Calculated properties

Compound & Symmetry & System & lab value & Method & Computed E$_{g}$ [eV] \\
\hline
BaCuBSe$_{3}$ & C2/m & under 2 GPa & - & HSE06 & 1.6 \\
MgCd$_{3}$SeTe$_{3}$ & P3m1 & uniaxially strained by -1.5% along [11-20] & - & HSE06 & 1.4 \\
Mo$_{5}$RhAl$_{2}$ & P-4m2 & - & - & HSE06 & 0.0 \\
moncheite (platinum ditelluride) & - & uniaxially strained by +1% along [11-20] & PtTe2 (1T monolayer, P-3m1): band gap = 0.51 eV (monolayer, film, scanning tunneling spectroscopy) & HSE06 & 0.0 \\
SnGe & P3m1 & +0.75% biaxial strain in the (11-20) plane & - & PBEsol & 0.0 \\
Pt2InZn & Pmmm & - & - & HSEsol+SOC & 0.0 \\
AsSbOS$_{2}$ & P4/nmm & - & - & HSE06+D3(BJ) & 0.0 \\
InGaPAs & P3m1 & - & - & r2SCAN & 0.4 \\